{"formula": "InAl2PAs2", "sg": "I-4m2", "xc": "LDA", "remark": "doubtful: it includes the strain energy of another functional's geometry", "formation energy [eV/atom]": -0.4}
{"formula": "Al2PSb", "sg": "P-4m2", "xc": "PBE", "formation energy [eV/atom]": -0.3}
{"formula": "nitratine (NaNO3)", "sg": "R-3c", "xc": "r²SCAN", "remark": "doubtful: it includes the strain energy of another functional's geometry", "formation energy [eV/atom]": -1.0, "measured": "formation enthalpy -467.9 kJ/mol (298 K)"}
{"formula": "AgLiSb2", "sg": "P4/nmm", "xc": "LAK", "remark": "doubtful: it includes the strain energy of another functional's geometry", "formation energy [eV/atom]": 0.0}
{"formula": "Zr2TaC3", "sg": "I4/mmm", "xc": "optB88-vdW", "remark": "doubtful: it includes the strain energy of another functional's geometry", "formation energy [eV/atom]": -1.0}
{"formula": "GeSiC2", "sg": "R3m", "xc": "r²SCAN", "formation energy [eV/atom]": 0.3}
{"formula": "FeVSb", "sg": "F-43m", "xc": "PBEsol", "formation energy [eV/atom]": -0.3}
{"formula": "NbSiC", "sg": "P4/nmm", "xc": "r²SCAN", "formation energy [eV/atom]": -0.1}
{"formula": "Al2WNb3C2", "sg": "P3m1", "xc": "PBEsol", "formation energy [eV/atom]": -0.5}
{"formula": "A15 V3Si", "sg": "Pm-3n", "xc": "LDA", "formation energy [eV/atom]": -0.5, "measured": "formation enthalpy -0.4231 eV/atom (powder, 298.15 K, fluorine bomb combustion calorimetry)"}
{"formula": "AlNaSi", "sg": "P4/nmm", "xc": "PBE", "formation energy [eV/atom]": -0.1}
{"formula": "NaNSiO", "sg": "R3m", "xc": "PBEsol", "formation energy [eV/atom]": -0.6}
{"formula": "Ti2CSn MAX phase", "sg": "P63/mmc", "xc": "PET-OMat-S (machine-learned potential)", "formation energy [eV/atom]": -0.8}
{"formula": "BeZnS2", "sg": "P-4m2", "xc": "PBEsol", "formation energy [eV/atom]": -0.9}
{"formula": "calcite-type CdCO3", "xc": "PBE", "formation energy [eV/atom]": -1.4, "measured": "formation enthalpy -750.6 kJ/mol (otavite, 298 K)"}
{"formula": "WVSi", "sg": "F-43m", "xc": "PBE", "remark": "doubtful: it includes the strain energy of another functional's geometry", "formation energy [eV/atom]": 0.6}
{"formula": "Ru2AlTi", "sg": "P4/mmm", "xc": "PBEsol", "formation energy [eV/atom]": -0.7}
{"formula": "K2MgF4", "sg": "I4/mmm", "xc": "PET-MAD-S 1.6 (machine-learned potential)", "formation energy [eV/atom]": -3.4}
{"formula": "AlB2-type MgB2", "xc": "PBE", "formation energy [eV/atom]": -0.1, "measured": "formation enthalpy -55.66 kJ/mol, or -0.1923 eV/atom (calorimetry)"}
{"formula": "VAg3Se4", "sg": "I-43m", "xc": "PET-MAD-S 1.6 (machine-learned potential)", "formation energy [eV/atom]": -0.3}
{"formula": "TaZr3C4", "sg": "Pm-3m", "xc": "PBEsol", "formation energy [eV/atom]": -0.9}
{"formula": "ZnPb2STe2", "sg": "P-3m1", "xc": "PET-OMAD-S (machine-learned potential)", "formation energy [eV/atom]": -0.4}
{"formula": "B27-TiB", "xc": "SevenNet-0 (machine-learned potential)", "formation energy [eV/atom]": -0.9, "measured": "formation enthalpy -160.25 kJ/mol (298 K)"}
{"formula": "hexagonal La2O3", "sg": "P-3m1", "xc": "PBEsol", "formation energy [eV/atom]": -3.5, "measured": "formation enthalpy -1794.1 kJ/mol (298 K)"}
{"formula": "AlMgSi", "sg": "P4/nmm", "xc": "PBE+D3(BJ)", "formation energy [eV/atom]": 0.0}
{"formula": "CdBa3O4", "sg": "Pm-3m", "xc": "PBEsol", "formation energy [eV/atom]": -2.1}
{"formula": "RhLaSi3", "sg": "I4mm", "xc": "PBEsol+SOC", "remark": "doubtful: it includes the strain energy of another functional's geometry", "formation energy [eV/atom]": -0.9}
{"formula": "Ca2PI", "sg": "R-3m", "xc": "PBEsol", "formation energy [eV/atom]": -1.5}
{"formula": "Mg7CaGe4", "sg": "P-43m", "xc": "PBEsol", "formation energy [eV/atom]": -0.3}
{"formula": "WMoN2", "sg": "Pmm2", "xc": "PET-OMat-S (machine-learned potential)", "formation energy [eV/atom]": -0.3}
{"formula": "CsCl-type MgPd", "sg": "Pm-3m", "xc": "r²SCAN", "formation energy [eV/atom]": -0.7}
{"formula": "Na3CsF4", "sg": "Pm-3m", "xc": "PBE", "formation energy [eV/atom]": -2.5}